Simulation summary

[optB88-vdW] Ta2O5 [Cmmm]: mean atomic volume = 14 A^3/atom; vs experiment: Ta2O5 (Pmmm): volume = 12.73 Å³/atom (diffraction)
[PBEsol] BiSrSbO6 [P312]: mean atomic volume = 15 A^3/atom